First-principles data

cryolite-type potassium hexafluoroyttrate (P2_1/c)
functional: r2SCANh
unit-cell parameter a: 6.285 Å
b: 6.558 Å
unit cell dimension c: 10.807 Å
angle between the a and c axes: 124.18 degrees
experimental value: a = 6.338, b = 6.543 Å (single crystal, single-crystal X-ray diffraction, on the paper's own axes)

monoclinic Ga2S3 (Cc)
functional: OFR2
calculated bandgap: 1.99 eV
experimental value: band gap = 3.2 eV

rutile-type ruthenium dioxide
functional: rVV10
mean atomic volume: 10.9 Å^3/atom
experimental value: volume = 10.45 Å³/atom (diffraction)

Ba5Nb4O15 (P-3m1)
functional: r2SCAN+D3
remark: of the electrons alone, at long wavelengths
real part of the refractive index: 2.16
birefringence δ: 0.129

Ag5SbS4 (Cmc21)
functional: r2SCAN-L
mean atomic volume: 21.5 Å^3/atom
experimental value: volume = 20.87 Å³/atom (diffraction)

rock-salt titanium carbide (Fm-3m), on the r2SCAN structure
functional: RPA
B_0: 260 GPa
experimental value: bulk modulus = 242 GPa (NaCl structure, from elastic constants)

indium(I) iodide (Cmcm)
functional: AM05
mean atomic volume: 36.0 Å^3/atom
experimental value: volume = 37.20 Å³/atom (diffraction)

cubic strontium chloride
functional: r2SCAN+D4
unit-cell parameter a: 6.969 Å
experimental value: a = 6.977 Å (fluorite type)

Ag2RbS4Sb (P3_221)
functional: r2SCAN+rVV10
unit-cell parameter a: 6.617 Å
unit cell dimension c: 16.616 Å
experimental value: a = 6.63, c = 16.7 Å (crystal structure determination)

wolframite-type manganese molybdate
functional: HSE06
calculated E_g (direct): 2.94 eV

YCo3B2 (P6/mmm)
functional: r2SCANh
Θ_D: 637 K
experimental value: Debye temperature = 573 K (calorimetric, specific heat)

Rb2AgVS4 (Fddd)
functional: revTPSS
calculated bandgap: 1.47 eV

thulium nickel borocarbide (I4/mmm)
functional: HSEsol
remark: 4f moments left out
net magnetization: 0.00 μB per atom

B20 cobalt monosilicide
functional: vdW-DF2
unit-cell parameter a: 4.522 Å
experimental value: a = 4.447 Å (FeSi type (B20), X-ray diffraction)

barium gadolinium niobate double perovskite (I4/m)
functional: HSE06
formation energy per atom: -3.15 eV/atom

Rh2Si (Pnma)
functional: revTPSS
unit-cell parameter a: 5.332 Å
b: 3.926 Å
unit cell dimension c: 7.414 Å
experimental value: a = 5.41, b = 3.93, c = 7.38 Å (X-ray diffraction, on the paper's own axes)

tetragonal thallium indium ditelluride
functional: BLYP
unit-cell parameter a: 9.157 Å
unit cell dimension c: 7.560 Å
experimental value: a = 8.494 Å

cubic Cs2F6KMn
functional: BLYP
unit-cell parameter a: 9.307 Å
experimental value: a = 9.067 Å (single crystal, single-crystal X-ray diffraction)

In2Li2S6Si (Cc)
functional: MS2
unit-cell parameter a: 12.142 Å
b: 7.051 Å
unit cell dimension c: 12.101 Å
angle between the a and c axes: 109.94 degrees
experimental value: a = 12.074, b = 7.022, c = 12.08 Å (single crystal, 296 K, single-crystal diffraction, on the paper's own axes)

titanium oxybromide (Pmmn), on the r2SCAN+U+rVV10 structure
functional: G₀W₀@r2SCAN with spin-orbit coupling
calculated bandgap: 1.63 eV
experimental value: band gap = 2.0 eV (single crystal, transmittance edge)

thallium tetrathiophosphate (Pnma)
functional: rev-vdW-DF2
mean atomic volume: 27.0 Å^3/atom
experimental value: volume = 26.53 Å³/atom (diffraction)

AlB2-type chromium diboride
functional: revPBE
formation energy per atom: -0.35 eV/atom
experimental value: formation enthalpy = -31 kcal/mol, or -0.448 eV/atom (C32, hexagonal)

ZrAu2 (I4/mmm)
functional: HSE06
net magnetization: 0.10 μB per atom

Fe2LuO4 (R-3m)
functional: rev-vdW-DF2
mean atomic volume: 12.1 Å^3/atom
experimental value: volume = 12.34 Å³/atom (diffraction)